Computed values

Within DFT (r2SCAN), Li2IrGa (F-43m) (species: O2) is found to have an energy given off on taking up O2 of 11.03 eV per molecule and a mass that the first step takes up as O2 of 1.5 %.
Within DFT (PBEsol), Al₈Sb₇N (F4̄3m, no. 216) is found to have a mean surface energy of the equilibrium shape of 0.42 J/m², a flatness of the equilibrium shape of 1, an elongation of the equilibrium shape of 1, a sphericity of the equilibrium shape of 0.94 and a formation energy of a 5 nm particle of 0.014 eV per atom.
SrTiGeO5 (P21/c) was studied in hybrid DFT (HSE06), where its formation energy equals -2.7 eV per atom.
Within r²SCAN+rVV10, the GaBi₂Te (2 1 0) surface (P4/mmm, no. 123) (remark: perhaps lowered by a distortion) is found to have a surface energy of 0.3 J/m².
LiTi3Te6 (P-3m1) was studied in r²SCAN+rVV10, where its density equals 5.89 g/cm³, its energy above competing phases equals 11 meV/atom, its cohesive energy equals 4.02 eV/atom and its states at Fermi level equals 0.51 per eV per atom.
Within DFT (r2SCAN), Sc3SbTe2 (Immm) is found to have a formation energy of -1.3 eV per atom.
MgHfN₂ (I4₁/amd, no. 141) (anion: N) was studied in DFT (r2SCAN), where its energy of hydrolysis to NH3 equals -1.59 eV per H₂O.
the CaScBi (1 1 2) surface (I4/mmm, no. 139) was studied in r²SCAN+rVV10, where its work function equals 3.3 eV.
Na₂HgSiSe₄ (I4̄2m, no. 121) was studied in r²SCAN+rVV10, where its volume equals 24 Å³ per atom.
ThCu6 (Pnma) was studied in DFT (r2SCAN), where its volume equals 15 Å³ per atom. Experiment gives it a volume of 14.87 Å³/atom (diffraction).
Within DFT (r2SCAN), orthorhombic lanthanum scandium oxide (Pnma, no. 62) is found to have a volume of 13 Å³ per atom. Experimentally, it has a volume of 13.31 Å³/atom (diffraction).
The (110) surface of Ag7PbCr8Hf8S32 (Fmm2) was studied in DFT (r2SCAN), where its surface energy equals 0.6 J/m².